Calculated properties

Calculations on NbTiHf4N6 (No. 156) with r²SCAN yield a lattice constant a of 3.158 Å, a lattice constant c of 15.39 Å, a density of 11.73 g/cm³, a mean distance to the nearest neighbour of 2.216 Å, a shortest distance from Nb to its first shell of neighbours of 2.258 Å and a longest distance from Nb to its first shell of neighbours of 2.263 Å.
Calculations on Ti2ZrHfSi8 (No. 6) (-1.6% biaxial strain in the (100) plane) with r²SCAN yield a lattice constant a of 7.286 Å, a lattice constant b of 3.551 Å, a lattice constant c of 7.206 Å, a density of 5.421 g/cm³, a mean distance to the nearest neighbour of 2.510 Å and a shortest distance from Zr to its first shell of neighbours of 2.673 Å.
Calculations on In5CuNi2 (No. 44) (at 8 GPa) with r²SCAN (remark: doubtful: the k-mesh, or the interpolation on it, may be too coarse) yield a lattice constant a of 2.997 Å and a lattice constant b of 4.184 Å.
Calculations on ZnCuRbS2 (No. 67) with PBEsol yield a lattice constant a of 5.844 Å, a lattice constant b of 13.22 Å, a lattice constant c of 5.788 Å, a density of 4.136 g/cm³ and a mean distance to the nearest neighbour of 2.432 Å. In experiments on ZnCuRbS2 (tetragonal), the density is 4.34 g/cm³ (calculated from X-ray cell).
Calculations on Mg4La2AuAg (Amm2) with r²SCAN yield a lattice constant a of 8.151 Å, a lattice constant b of 13.88 Å, a lattice constant c of 10.57 Å, a density of 5.665 g/cm³, a mean distance to the nearest neighbour of 2.858 Å and a shortest distance from Ag to its first shell of neighbours of 2.797 Å.
With r²SCAN, we obtain for CaSr2NAs (No. 123) a lattice constant a of 5.097 Å, a lattice constant c of 4.775 Å, a density of 4.072 g/cm³ and a mean distance to the nearest neighbour of 2.673 Å.
Calculations on CH4N2Se (P4/nmm) (at 0.5 GPa) with HSE06+D3 yield a lattice constant a of 5.526 Å, a lattice constant c of 6.237 Å, a density of 2.145 g/cm³, a mean distance to the nearest neighbour of 1.158 Å, a shortest distance from N to its first shell of neighbours of 1.029 Å and a longest distance from N to its first shell of neighbours of 1.182 Å.
With r²SCAN, we obtain for AlRu9 (No. 187) (-1% biaxial strain in the (11-20) plane) a lattice constant a of 2.708 Å, a lattice constant c of 20.92 Å, a density of 11.61 g/cm³, a mean distance to the nearest neighbour of 2.608 Å, a shortest distance from Al to its first shell of neighbours of 2.587 Å and a longest distance from Al to its first shell of neighbours of 2.743 Å.
With r²SCAN, we obtain for FeNb8 (No. 69) (at 4 GPa) a lattice constant a of 4.537 Å, a lattice constant b of 9.722 Å, a lattice constant c of 13.66 Å, a density of 8.810 g/cm³ and a mean distance to the nearest neighbour of 2.725 Å.
Calculations on PuNTe (P4/nmm) with PBEsol yield a lattice constant a of 3.858 Å, a lattice constant c of 7.376 Å, a density of 11.67 g/cm³, a mean distance to the nearest neighbour of 2.538 Å, a shortest distance from N to its first shell of neighbours of 2.221 Å and a longest distance from N to its first shell of neighbours of 2.221 Å.
With r²SCAN, we obtain for InHg2CuSe4 (No. 8) a lattice constant a of 15.76 Å, a lattice constant b of 4.230 Å, a lattice constant c of 7.305 Å, a density of 6.882 g/cm³, a mean distance to the nearest neighbour of 2.526 Å and a β of the conventional cell of 117.5 °.
Calculations on C4H8N10O8 (No. 2) (at 1 GPa) with r²SCAN+D3(BJ) yield a lattice constant a of 5.694 Å, a lattice constant b of 7.177 Å, a lattice constant c of 7.965 Å, a density of 1.984 g/cm³, a mean distance to the nearest neighbour of 1.197 Å and a shortest distance from C to its first shell of neighbours of 1.311 Å. In the lab, C4H8N10O8 (P-1) shows a = 5.769, b = 7.321, c = 8.406 Å (single crystal, 296 K, single-crystal X-ray diffraction, on the paper's own axes).
Calculations on palladium diselenide (PdSe2) (No. 14) with rVV10 yield a lattice constant a of 4.256 Å, a lattice constant b of 5.906 Å, a lattice constant c of 6.042 Å, a density of 6.423 g/cm³, a mean distance to the nearest neighbour of 2.476 Å and a β of the conventional cell of 115.8 °. When PdSe2 (distorted pyrite-type orthorhombic, Pbca) is measured, the density is 6.77 g/cm³.
With HSE06, we obtain for Sc2LiAgTe4 (Ima2) a lattice constant a of 9.910 Å, a lattice constant b of 9.894 Å, a lattice constant c of 8.701 Å, a density of 5.568 g/cm³ and a mean distance to the nearest neighbour of 2.819 Å.
With r²SCAN+rVV10, we obtain for C10H22MnN4O16P4 (P-1) a lattice constant a of 7.183 Å, a lattice constant b of 8.696 Å, a lattice constant c of 9.408 Å, a density of 2.019 g/cm³, a mean distance to the nearest neighbour of 1.179 Å and a shortest distance from P to its first shell of neighbours of 1.502 Å. Experimentally, it has a = 7.441, b = 8.566, c = 9.68 Å (single crystal, 153 K, single-crystal X-ray diffraction, on the paper's own axes).
Calculations on ZnSnSe2 (No. 156) with r²SCAN+rVV10 yield a lattice constant a of 3.993 Å, a lattice constant c of 15.94 Å, a density of 5.161 g/cm³ and a mean distance to the nearest neighbour of 2.551 Å.